| compound | space group | case | method | remark | result | measured |
|---|---|---|---|---|---|---|
| orthorhombic CaSn | Cmcm, #63 | +1% uniaxial deformation along [001] | PET-OMat-S (machine-learned potential) | - | volume 30.9 Å³ per atom | - |
| SrPbTi2O6 | P4/mmm | -3% biaxial strain in the (001) plane | MACE-MPA-0 (machine-learned potential) | - | energy relative to the unstrained cell 25.25 meV/atom; mean in-plane stress, positive in tension -11.57 GPa | - |
| NbSSe | - | isolated sheet, uniaxially strained in-plane by -0.75%, normal to a shortest lattice vector | r2SCAN | - | density of states within about 0.2 eV of the Fermi level 0.912 states/eV per atom; energy relative to the unstrained cell 0.469 meV/atom; uniaxial stress, positive in tension -0.668 N/m | - |
| Pb2SnTiO6 | P4/mmm | - | PBE | - | energy of formation -1.75 eV per atom | - |
| TiTe$_{2}$ | - | isolated sheet | LDA | - | density of states within about 0.2 eV of the Fermi level 0.498 states/eV per atom | - |
| cubic GeBr$_{4}$ | P$\bar{4}$3m, #215 | +1.5% (001) biaxial strain | LDA | - | volume 32.2 Å³ per atom | unstrained GeBr4 (P21/c): volume 34.68 Å³/atom (93 K, diffraction) |
| Ca2NiMoSb4 | P-4m2 | at 6 GPa | PBE | - | lattice constant a 4.238 Å; lattice constant c 9.960 Å; density 6.701 g/cm³; mean distance to the nearest neighbour 2.855 Å; mean distance from the Ni site to its 8 nearest neighbours 2.814 Å | - |
| orthorhombic PbGeS$_{2}$ | Pmc2$_{1}$, #26 | -1.5% uniaxial deformation along [100] | optB88-vdW | - | hole mass (harmonic mean over directions) 0.614 m_e; energy relative to the unstrained cell 0.820 meV/atom; uniaxial stress, positive in tension -0.698 GPa | - |
| HfZrSe4 | P-4m2 | - | PBEsol | - | lowest optical phonon at the zone centre (negative if imaginary) -48.15 cm⁻¹ | - |
| SnSSe | - | sheet | HSE06@PBE | doubtful | electron affinity 4.79 eV | - |
| tetragonal Co$_{3}$Pd | P4/mmm, #123 | - | EAM (force field) | - | volume 12.2 Å³ per atom | - |
| monoclinic CoPt$_{2}$RuSi$_{4}$ | Pm, #6 | at a pressure of 3 GPa | r2SCAN | - | longest distance from Si to its first shell of neighbours 2.854 Å; change in volume -1.417 % | - |
| cubic MoO$_{2}$ | Fd$\bar{3}$m, #227 | - | HSE06 | - | computed band gap 0.00 eV | - |
| trigonal TiGeSi$_{2}$O$_{8}$ | P3m1, #156 | at a pressure of 20 GPa | rSCAN | - | hole mass (harmonic mean over directions) 1.706 m_e | - |
| orthorhombic ZrW$_{3}$Si$_{4}$ | Pmm2, #25 | strained +3% in shear between [001] and [010] | PBE | - | density of states within about 0.2 eV of the Fermi level 0.424 states/eV per atom | - |
| orthorhombic Au$_{4}$CuIn$_{2}$Sn | Pmm2, #25 | at a pressure of 16 GPa | r2SCAN | - | volume 17.4 Å³ per atom | - |
| tetragonal MnZn$_{3}$ | P4/mmm, #123 | +1.6% (001) biaxial strain | SevenNet-0 (machine-learned potential) | - | volume 14.0 Å³ per atom | unstrained MnZn3 (Pm-3m): volume 14.38 Å³/atom (diffraction) |
| spinel NiCo$_{2}$S$_{4}$ | - | +0.75% (001) biaxial strain | PBE | - | density of states within about 0.4 eV of the Fermi level 0.549 states/eV per atom | - |
| tetragonal NaMnBi | P4/nmm, #129 | - | PBE0 | - | net moment 0.00 μB per atom | - |
| Zr3Cl4F2 | - | sheet | PBEsol | - | electron affinity 2.92 eV | - |
| BeAu4Se6 | R-3m | - | PBE | - | volume 26.9 Å³ per atom | - |
| orthorhombic CrTaSe$_{4}$ | Cmmm, #65 | - | SevenNet-l3i5 (machine-learned potential) | - | volume 23.0 Å³ per atom | - |
| orthorhombic NbTiGe$_{2}$Si$_{2}$ | F222, #22 | - | MACE-MPA-0 (machine-learned potential) | - | volume 15.3 Å³ per atom | - |
| rhombohedral CrFe$_{3}$O$_{6}$ | R3, #146 | -2% (0001) biaxial strain | PBEsol | - | net moment 0.20 μB per atom | - |
| cubic BaCo$_{3}$Mn$_{4}$O$_{12}$ | Im$\bar{3}$, #204 | - | PBE+U | - | net moment 1.05 μB per atom | - |
| orthorhombic TaWMo$_{2}$Se$_{8}$ | Pmm2, #25 | - | r²SCAN+D3(BJ) | - | lattice constant a 3.342 Å; lattice constant b 12.92 Å; lattice constant c 5.790 Å; density 7.892 g/cm³; mean distance to the nearest neighbour 2.537 Å; shortest distance from W to its first shell of neighbours 2.531 Å | - |
| orthorhombic VNbSe$_{4}$ | Cmmm, #65 | +2% (001) biaxial strain, out-of-plane dimension fixed | LDA | - | net moment 0.00 μB per atom | - |
| 4H-Ag | P6$_{3}$/mmc, #194 | - | r2SCAN | - | density of states within about 0.2 eV of the Fermi level 0.260 states/eV per atom; mean Fermi velocity 14.27 10⁵ m/s | - |
| LiScSTe | Pmm2 | -3% biaxial strain in the (001) plane | PBE | - | volume 21.9 Å³ per atom | - |
| trigonal ScAlN$_{2}$ | P3m1, #156 | - | HSE06 | - | computed smallest direct gap 4.616 eV | - |
| hcp Y | - | +2.4% (0001) biaxial strain, out-of-plane dimension fixed | MEAM (force field) | - | energy relative to the unstrained cell 12.07 meV/atom; mean in-plane stress, positive in tension 2.299 GPa | - |
| orthorhombic Cd$_{3}$PbTe$_{4}$ | Amm2, #38 | - | PBEsol | - | density 5.901 g/cm³; mean distance to the nearest neighbour 2.852 Å; lattice constant a 4.636 Å; lattice constant b 9.661 Å; lattice constant c 13.25 Å; mean distance from the Te site to its 4 nearest neighbours 2.895 Å | - |